Simulation summary

When MnO2 (P42/mnm) is measured, the volume is 9.21 Å³/atom (diffraction). At the MACE-MPA-0 (machine-learned potential) level, beta-MnO$_2$ shows a volume of 10 Å³/atom.
At the PBEsol level, Ag$_3$In$_3$Bi$_2$ in Pm (biaxially strained by -1% in the (001) plane) shows a volume of 24 Å³/atom.
At the optB88-vdW level, Mo$_3$SSe$_5$ in P3m1 shows a volume of 21 Å³/atom.
At the r2SCAN level, ThCr2Si2-type SrPd$_2$Sb$_2$ shows a volume of 24 Å³/atom.
According to r2SCAN, ordered NaAgSe$_{0.25}$S$_{0.25}$Te$_{0.5}$ in I4mm (biaxially strained by +2.4% in the (001) plane) has a volume of 24 Å³/atom.
According to PBE+D3(BJ), ordered SnS$_{0.5}$Se$_{1.5}$ in P3m1 (at p = 6 GPa) has a volume of 22 Å³/atom.
When Li3As (P63/mmc) is measured, the volume is 16.27 Å³/atom (diffraction). At the WC level, Li$_3$As in P6$_3$/mmc shows a volume of 16 Å³/atom.
Measurements on ZnS (8-layer polytype, P63mc) find a volume of 19.71 Å³/atom (diffraction). At the PET-OMat-S (machine-learned potential) level, 6H-ZnS in P6$_3$mc shows a volume of 20 Å³/atom.
Experiment gives SrSb2O6 (P-31m) a volume of 14.35 Å³/atom (294 K, diffraction). According to r2SCAN, PbSb2O6-type SrSb$_2$O$_6$ in P$\bar{3}$1m has a volume of 15 Å³/atom.
As measured, Ca3BN3 (P4/mmm) has a volume of 14.78 Å³/atom (diffraction). According to r2SCAN, Ca$_3$BN$_3$ in P4/mmm has a volume of 15 Å³/atom.
At the r2SCAN level, ordered Sn$_{2.25}$Si$_{0.75}$O$_4$ in C222 (biaxially strained by +1.5% in the (001) plane) shows a volume of 15 Å³/atom.
According to PBEsol, Be$_{12}$Ta in I4/mmm (biaxially strained by +3% in the (100) plane) has a volume of 9 Å³/atom.
At the SevenNet-l3i5+D3(BJ) (machine-learned potential) level, YScF6 in P-3m1 shows a volume of 14 Å³/atom.
According to PBEsol, Hf$_3$Si$_3$N$_8$ in P31c has a volume of 13 Å³/atom.
According to LDA, ordered In$_{0.5}$Ga$_{0.5}$N in P3m1 (P3m1 ordering, 25% unlike pairs) has a volume of 13 Å³/atom.
According to MACE-MPA-0 (machine-learned potential), ordered Hf$_{0.5}$Zr$_{0.5}$O$_2$ in I$\bar{4}$m2 has a volume of 15 Å³/atom.